DFT results

Task: estimate the Stillinger-Weber (force field) result for CdHg$_{2}$Zn$_{2}$Te$_{5}$ in Imm2 (remark: without LO-TO splitting).
Answer: top zone-centre optical mode 267 cm-1

Task: estimate the PET-OMAD-S (machine-learned potential) result for Mo$_{2}$Si$_{3}$C$_{5}$ in R3m (remark: without LO-TO splitting).
Answer: top zone-centre optical mode 829 cm-1

Task: estimate the r2SCAN+D3(BJ) result for hexagonal lanthanum sesquioxide in P-3m1 (remark: without LO-TO splitting).
Answer: top zone-centre optical mode 445 cm-1
Measurements on La2O3 (P-3m1) find a highest zone-centre phonon of 408 cm⁻¹ (single crystal, Raman spectroscopy).

Task: estimate the PBEsol result for Sc2AlGaN4 in R3m (remark: without LO-TO splitting).
Answer: top zone-centre optical mode 705 cm-1

Q: What does PBEsol give for In$_{2}$Ga$_{2}$As$_{3}$Sb in P3m1 (-0.8% uniaxial strain along [1-100]) (remark: without LO-TO splitting)?
A: The top zone-centre optical mode is 245 cm-1.

Q: What does GAM give for CdZn$_{4}$Se$_{4}$Te in R3m (at 2 GPa) (remark: without LO-TO splitting)?
A: The top zone-centre optical mode is 218 cm-1.

Q: What does r²SCAN give for calcium indium oxide (CaIn$_{2}$O$_{4}$) in Fd-3m (remark: without LO-TO splitting)?
A: The top zone-centre optical mode is 598 cm-1.

Q: What does PBEsol+D3 give for Cd$_{3}$ZnTe$_{3}$S in Pmm2 (remark: without LO-TO splitting)?
A: The top zone-centre optical mode is 289 cm-1.

Q: What does HSE06 give for GaAgTe$_{4}$ in P2/m (at 1 GPa) (remark: without LO-TO splitting)?
A: The top zone-centre optical mode is 191 cm-1.

Q: What does HSE06 give for AuBiOTe in Cmme (at 1.5 GPa) (remark: without LO-TO splitting)?
A: The top zone-centre optical mode is 384 cm-1.

Task: estimate the PBEsol result for ScBiO$_{3}$ in Cc (+1.5% biaxial strain in the (100) plane) (remark: without LO-TO splitting).
Answer: top zone-centre optical mode 641 cm-1

Q: What does HSE06 give for Sc$_{2}$RuCd$_{2}$ in I4/mmm (on the lattice of Sc2RuZn2) (remark: without LO-TO splitting)?
A: The top zone-centre optical mode is 352 cm-1.

Task: estimate the HSE06+D3(BJ) result for TaPt2S3Se3 in P3m1 (remark: without LO-TO splitting).
Answer: top zone-centre optical mode 352 cm-1

Task: estimate the PET-MAD-S 1.6 (machine-learned potential) result for Li$_{4}$SrSb$_{2}$ in R-3m (remark: without LO-TO splitting).
Answer: top zone-centre optical mode 381 cm-1

Q: What does PBEsol+D3 give for LaHI$_{2}$ in R3m (remark: without LO-TO splitting)?
A: The top zone-centre optical mode is 950 cm-1.

Q: What does PBEsol give for ordered Hf$_{0.75}$Ti$_{0.25}$O$_{2}$ in C2/m (-2.4% biaxial strain in the (001) plane, other dimensions held) (remark: without LO-TO splitting)?
A: The top zone-centre optical mode is 840 cm-1.

Q: What does PBEsol+D3 give for BaAsH in P2$_{1}$/m (remark: without LO-TO splitting)?
A: The top zone-centre optical mode is 1825 cm-1.

Task: estimate the r²SCAN result for Ba$_{2}$SH$_{2}$ in P-3m1 (remark: without LO-TO splitting).
Answer: top zone-centre optical mode 756 cm-1

Task: estimate the PET-MAD-S 1.6+D3(BJ) (machine-learned potential) result for ordered In$_{0.2}$Ga$_{0.8}$P in R3m (remark: without LO-TO splitting).
Answer: top zone-centre optical mode 396 cm-1

Q: What does LDA give for 6H-plumbous iodide in P3m1 (remark: without LO-TO splitting)?
A: The top zone-centre optical mode is 131 cm-1.
Measurements on PbI2 (P-3m1) find a highest zone-centre phonon of 93.97 cm⁻¹ (film, Raman spectroscopy).

Q: What does r2SCAN+D3(BJ) give for LiO$_{2}$Cl in Cmcm (at 3 GPa) (remark: without LO-TO splitting)?
A: The top zone-centre optical mode is 860 cm-1.

Q: What does r2SCAN+D3(BJ)-ATM give for Zn$_{2}$HfO$_{4}$ in C2/m (remark: without LO-TO splitting)?
A: The top zone-centre optical mode is 740 cm-1.

Q: What does r²SCAN give for Y$_{4}$Si$_{3}$GeO$_{14}$ in Pm (remark: without LO-TO splitting)?
A: The top zone-centre optical mode is 1029 cm-1.

Q: What does MACE-MPA-0+D3(BJ) (machine-learned potential) give for LuSbCl6 in C2 (remark: without LO-TO splitting)?
A: The top zone-centre optical mode is 257 cm-1.

Task: estimate the PET-MAD-S 1.6 (machine-learned potential) result for In$_{5}$Ga$_{2}$P$_{5}$As$_{2}$ in R3m (-0.75% biaxial strain in the (0001) plane) (remark: without LO-TO splitting).
Answer: top zone-centre optical mode 364 cm-1

Task: estimate the PBEsol result for Pt$_{7}$Pd in Fm-3m (remark: without LO-TO splitting).
Answer: top zone-centre optical mode 216 cm-1

Q: What does PBEsol give for HfW$_{2}$N$_{3}$ in R32 (remark: without LO-TO splitting)?
A: The top zone-centre optical mode is 623 cm-1.

Task: estimate the r²SCAN result for anti-ThCr2Si2-type Gd$_{2}$BiO$_{2}$ (+1% biaxial strain in the (001) plane) (remark: without LO-TO splitting).
Answer: top zone-centre optical mode 495 cm-1

Task: estimate the PBEsol result for AgHg$_{2}$InTe$_{4}$ in I-42m (remark: without LO-TO splitting).
Answer: top zone-centre optical mode 161 cm-1

Task: estimate the PET-OMAD-S (machine-learned potential) result for post-perovskite calcium ruthenium trioxide (remark: without LO-TO splitting).
Answer: top zone-centre optical mode 664 cm-1

Q: What does PBEsol give for SrMgCu$_{2}$ in R-3m (remark: without LO-TO splitting)?
A: The top zone-centre optical mode is 305 cm-1.

Q: What does HSE06 give for TaCu in Cmcm (remark: without LO-TO splitting)?
A: The top zone-centre optical mode is 244 cm-1.